First-principles data

## CaEuAl8 (Cmmm), with the lattice vectors of SrEuAl8
DFT-PBE results
total magnetic moment per atom: 0.69 μ_B/atom

## ordered W0.125Mo0.875N (P2/m), under biaxial strain of +1% in the (100) plane, other dimensions fixed
DFT-PBE results
computed energy gap: 0.00 eV

## ordered Mg0.5Cd0.5Cl2, two-dimensional crystal, in-plane uniaxial ε = +1%, ⊥ shortest lattice translation
DFT-PBEsol results
resulting in-plane strain in the transverse direction: -0.300 %

## ZnPtO3 (Cmcm), at 4 GPa
HSE06@PBE results
computed smallest valence-to-conduction band gap at the same k-point: 3.056 eV

## HgCdSeTe (R3m)
PET-OMat-S (machine-learned potential) results
E_form: -0.19 eV atom⁻¹

## BaCrSTe (Pmm2)
PET-OMat-S (machine-learned potential) results
average volume per atom: 29.5 A^3/atom

## YZn2 (Fd-3m)
rev-vdW-DF2 results
density of states within about 0.2 eV of the Fermi energy: 0.726 states/eV per atom

## Ni2InSb (Pmm2), at 4 GPa
vdW-DF results
density of states within about 0.2 eV of the Fermi energy: 0.446 states/eV per atom
mean Fermi velocity ⟨v_F⟩: 4.829 10⁵ m/s

## Na4H3F (P4/mmm)
PBEsol0 results
computed smallest valence-to-conduction band gap at the same k-point: 6.533 eV

## Ti2WAl5 (Pmm2), -2% biaxial strain in the (001) plane
DFT-PBEsol results
computed energy gap: 0.00 eV

## TiO2 (C2/m), with the lattice vectors of ZrO2
PBEsol+U results
remark: doubtful: a control may not isolate what it is meant to, or may not be quite as described
hole effective mass (harmonic mean over directions): 2.233 mₑ
expt.: unstrained TiO2 (anatase, I41/amd): hole mass 0.8 m_e (298 K)

## HfZrSnS6 (P3m1), biaxially strained by +1% in the (0001) plane
PBE+D3(BJ) results
average volume per atom: 22.2 A^3/atom

## AuNi3Sn4 (Pmma)
vdW-DF-cx results
E_form: -0.15 eV atom⁻¹

## high quartz (SiO2), biaxially strained by -3% in the (0001) plane
DFT-PBEsol results
hole effective mass (harmonic mean over directions): 2.189 mₑ
elastic strain energy: 11.06 meV per atom
mean in-plane stress (negative in compression): -4.180 GPa

## 4H-SiC (P63mc), initial structure: P63mc, variant 2
non-SCC DFTB (tight binding) results
average volume per atom: 10.5 A^3/atom
expt.: SiC (51-layer polytype, R3m): volume 10.34 Å³/atom (diffraction)

## NbAg3 (Pm-3m), with the lattice vectors of VAg3
DFT-r2SCAN results
density of states within about 0.2 eV of the Fermi energy: 2.050 states/eV per atom
mean Fermi velocity ⟨v_F⟩: 1.859 10⁵ m/s